First-principles data

alpha-BeH₂; r2SCANh; cell volume per atom: 8 A^3/atom; vs experiment: volume = 8.09 Å³/atom (diffraction)